DFT results

Calculations on trigonal WHfSTe3 in P3m1, No. 156 with rev-vdW-DF2 yield a ΔHf of -0.57 eV atom⁻¹. Calculations on orthorhombic Fe2MnNi3B6 in Amm2, No. 38 with PBE (remark: doubtful: it includes the strain energy of another functional's geometry) yield a ΔHf of -0.36 eV atom⁻¹. Calculations on tetragonal Ti2CuZnSi4 in P-4m2, No. 115 with PBE (remark: doubtful: it includes the strain energy of another functional's geometry) yield a ΔHf of -0.41 eV atom⁻¹. Calculations on monoclinic La2Sc2InN5 in C2/m, No. 12 with r²SCAN (remark: doubtful: it includes the strain energy of another functional's geometry) yield a ΔHf of -1.37 eV atom⁻¹. Calculations on tetragonal Ba2FeNbO6 in P4/mmm, No. 123 (initial space group Amm2) with PBEsol yield a ΔHf of -2.64 eV atom⁻¹. Experiment gives TiAl3 (DO22, I4/mmm) a formation enthalpy of -146.4 kJ/mol (298 K). Calculations on D023 TiAl3 in I4/mmm with PBE (remark: doubtful: it includes the strain energy of another functional's geometry) yield a ΔHf of -0.42 eV atom⁻¹. Calculations on trigonal BaSrMg4P4 in P-3m1, No. 164 with PET-MAD-S 1.6 (machine-learned potential) yield a ΔHf of -1.15 eV atom⁻¹. With PBE+D3(BJ), we obtain for orthorhombic GaAlNP in Pmm2, No. 25 (remark: doubtful: it includes the strain energy of another functional's geometry) a ΔHf of -0.52 eV atom⁻¹. In experiments on Si2N2O (sinoite, Cmc21), the formation enthalpy is -887.5 kJ/mol (298.15 K). Calculations on Si2N2O in Imm2 with PBE yield a ΔHf of -1.57 eV atom⁻¹. With AM05, we obtain for ZrMoN2 in P3m1 a ΔHf of -1.12 eV atom⁻¹. With PBE, we obtain for trigonal InAl2BSb4 in P3m1, No. 156 a ΔHf of 0.16 eV atom⁻¹. With PBEsol, we obtain for rhombohedral SrSiAs in R3, No. 146 a ΔHf of -0.48 eV atom⁻¹. Calculations on orthorhombic YCoSn in Pnma, No. 62 with PBE yield a ΔHf of -0.50 eV atom⁻¹. Calculations on trigonal SbAlPAs in P3m1, No. 156 with TPSS yield a ΔHf of -0.11 eV atom⁻¹. Calculations on hexagonal Nb4ZrC2N3 in P-6m2, No. 187 with PET-OMat-S (machine-learned potential) yield a ΔHf of -0.75 eV atom⁻¹. With rSCAN, we obtain for Cu5In4Sn in Cm (remark: doubtful: it includes the strain energy of another functional's geometry) a ΔHf of 0.09 eV atom⁻¹. Calculations on trigonal ScAl2BN4 in P3m1, No. 156 with rev-vdW-DF2 yield a ΔHf of -0.83 eV atom⁻¹. Calculations on monoclinic Y4S5O in Cm, No. 8 with r²SCAN (remark: doubtful: it includes the strain energy of another functional's geometry) yield a ΔHf of -2.61 eV atom⁻¹. Calculations on TaNbWC3 in Imm2 with LDA (remark: doubtful: it includes the strain energy of another functional's geometry) yield a ΔHf of -0.38 eV atom⁻¹. Calculations on Ge2SbInTe5 in P3m1 with LDA (remark: doubtful: it includes the strain energy of another functional's geometry) yield a ΔHf of -0.08 eV atom⁻¹. Calculations on monoclinic CdZn3O4 in C2/m, No. 12 with LDA yield a ΔHf of -1.45 eV atom⁻¹. Calculations on orthorhombic K2NiAs2 in Cmcm, No. 63 with PBE yield a ΔHf of -0.43 eV atom⁻¹. With PET-OMat-S (machine-learned potential), we obtain for hexagonal CaZnGeSe3 in P-6, No. 174 a ΔHf of -0.61 eV atom⁻¹. When CrSb (P63/mmc) is measured, the formation enthalpy is -6 kJ/mol (give or take 0.028, at 298 K, by direct synthesis calorimetry). With LDA, we obtain for zinc-blende CrSb in F-43m, No. 216 (remark: doubtful: it includes the strain energy of another functional's geometry) a ΔHf of 0.93 eV atom⁻¹. Calculations on monoclinic Hf5ZrN6 in P2/m, No. 10 with PBE (remark: doubtful: it includes the strain energy of another functional's geometry) yield a ΔHf of -1.73 eV atom⁻¹. Calculations on trigonal Hf2VSe3Te3 in P3m1, No. 156 with PBE (remark: doubtful: it includes the strain energy of another functional's geometry) yield a ΔHf of -0.84 eV atom⁻¹. Calculations on orthorhombic NiCuSi2 in Pmn21, No. 31 with PBE (remark: doubtful: it includes the strain energy of another functional's geometry) yield a ΔHf of -0.15 eV atom⁻¹. With LDA, we obtain for SrEuTi2O6 in I-42m a ΔHf of -3.57 eV atom⁻¹. Experimentally, CdGa2O4 (cubic) has a formation enthalpy of -1355.6 kJ/mol, or -2.0071 eV/atom (298 K). Calculations on monoclinic CdGa2O4 in Cc, No. 9 with SevenNet-l3i5 (machine-learned potential) yield a ΔHf of -1.56 eV atom⁻¹. With WC, we obtain for trigonal CdZnSSe in P3m1, No. 156 a ΔHf of -0.66 eV atom⁻¹. Calculations on hexagonal RbAlSiO4 in P63, No. 173 with PBEsol yield a ΔHf of -2.86 eV atom⁻¹. With rev-vdW-DF2, we obtain for Au2CuIn in Pmmm a ΔHf of -0.07 eV atom⁻¹.